First-principles data

Nd3Au3Sb4 [I-43d]
functional: r2SCAN+rVV10
density: 9.95 g/cm³

NbVBC [Cmcm, orthorhombic]
functional: r2SCAN meta-GGA
formation energy: -0.75 eV per atom

SmMg5Tl3 [Amm2]
functional: r2SCAN meta-GGA
density: 6.71 g/cm³
energy above competing phases: 5 meV/atom
states at Fermi level: 0.42 per eV per atom

potassium mercury tin selenide K2HgSnSe4 [I-42m, tetragonal]
functional: GGA-PBE
formation energy: -0.73 eV per atom

SrSiN2 [I-42d, tetragonal]
functional: r2SCAN meta-GGA
net magnetic moment: 0.00 μB per atom

LuSI [P42/mmc]
functional: GGA-PBE
net magnetic moment: 0.00 μB per atom

SrRh2Cu3 intermetallic [P6/mmm, hexagonal]
functional: r2SCAN meta-GGA
density: 8.26 g/cm³
cohesive energy: 4.21 eV/atom
states at Fermi level: 0.634 per eV per atom

V5P3N [P6_3/mcm, hexagonal], without spin polarization
functional: r2SCAN meta-GGA
density: 5.87 g/cm³
cohesive energy: 5.18 eV/atom
states at Fermi level: 0.88 per eV per atom

cesium palladium fluoride Cs2PdF7 [I4/mmm, tetragonal]
functional: r2SCAN meta-GGA
formation energy: -2.05 eV per atom

cadmium aluminum telluride CdAl2Te4 [I222, orthorhombic]
functional: r2SCAN+rVV10
volume: 33.1 Å³ per atom

molybdenum ruthenium phosphide MoRuP [Pnma, orthorhombic], without spin polarization
functional: r2SCAN meta-GGA
shear modulus: 112 GPa
Young's modulus: 298 GPa

yttrium nickel arsenide YNiAs [P6_3/mmc, hexagonal]
functional: r2SCAN meta-GGA
volume: 18.1 Å³ per atom

Ag2Ba2CoO2Se2 [I4/mmm, tetragonal]
functional: r2SCAN meta-GGA
volume: 20.1 Å³ per atom
expt.: volume = 19.85 Å³/atom (298 K, diffraction)

barium osmium oxide Ba2OsO5 [P4/mmm, tetragonal]
functional: r2SCAN meta-GGA
net magnetic moment: 0.00 μB per atom

gold monoiodide [P4_2/ncm, tetragonal]
functional: r2SCAN+D3
density: 8.32 g/cm³
expt.: density = 8.25 g/cm³ (293 K, pycnometry)

lithium azide [C2/m, monoclinic]
functional: DD-r2SCANH
calculated band gap: 6.86 eV

sodium magnesium manganese oxide Na5Mg2Mn5O14 [Cmcm, orthorhombic]
functional: r2SCAN+rVV10
remark: the magnetic order is undecided
net magnetic moment: 0.00 μB per atom

CsK2 [P63/mmc]
functional: r2SCAN meta-GGA
density: 1.26 g/cm³
energy above competing phases: -3 meV/atom
cohesive energy: 0.80 eV/atom
states at Fermi level: 0.89 per eV per atom

sodium copper oxide NaCuO [I4/mmm, tetragonal]
functional: HSE06 hybrid DFT
calculated band gap: 2.69 eV

platinum nickel germanide Pt2NiGe [I4/mcm, tetragonal]
functional: r2SCAN meta-GGA
net magnetic moment: 0.00 μB per atom

FeTiO3Br [Pmm2, orthorhombic]
functional: r2SCAN+U+rVV10
calculated band gap: 1.59 eV

quaternary Heusler VMnCoAl [F-43m]
functional: GGA-PBE
formation energy: -0.38 eV per atom

CuFe2O2F4 [P21/c]
functional: r2SCAN+rVV10
formation energy: -2.04 eV per atom

lithium manganese aluminum antimonide LiMnAlSb2 [P-4m2, tetragonal]
functional: r2SCAN meta-GGA
largest atomic moment: 4.11 μB
magnetisation: 0.00 T
lead of parallel spins over the best other order: -196 meV per magnetic atom

TlInSb2O8 [C2, monoclinic]
functional: r2SCAN+rVV10
bulk modulus: 153 GPa

scandium platinum phosphide ScPtP [Pnma, orthorhombic]
functional: HSE06 hybrid DFT
volume: 15.7 Å³ per atom

LaSeBr [Pbca]
functional: r2SCAN+rVV10
calculated least direct gap: 2.66 eV

potassium sodium osmium oxide K2NaOsO6 [Fm-3m, cubic]
functional: r2SCAN meta-GGA
volume: 14.3 Å³ per atom

zirconium titanium iron antimonide ZrTiFe2Sb2 [P-4m2, tetragonal], double counting: fixed, kelvin: 600
functional: PBEsol+DMFT at 600 K with a fixed double counting, paramagnetic
paramagnet's gap by DMFT: 0.0 eV
mass enhancement by DMFT: 2.2
electronic heat capacity coefficient γ by DMFT, per formula unit: 66.4 mJ/(mol K²)
paramagnet's largest lasting local moment along one axis by DMFT: 1.0 μB
largest instantaneous local moment along one axis by DMFT: 1.88 μB

MnRh intermetallic [Pnma, orthorhombic]
functional: r2SCAN meta-GGA
net magnetic moment: 0.00 μB per atom

Gd2Hf5B10C3 [Cmmm, orthorhombic]
functional: r2SCAN meta-GGA
largest atomic moment: 6.83 μB
magnetisation: 0.71 T
size of the spin polarisation at Fermi level: 19 %
lead of parallel spins over the best other order: 0.0 meV per magnetic atom

SrMg(CO3)2 [R-3c, rhombohedral]
functional: DD-r2SCANH with spin-orbit coupling
excess of the least direct gap over the band gap by DD-r2SCANH: 0.06 eV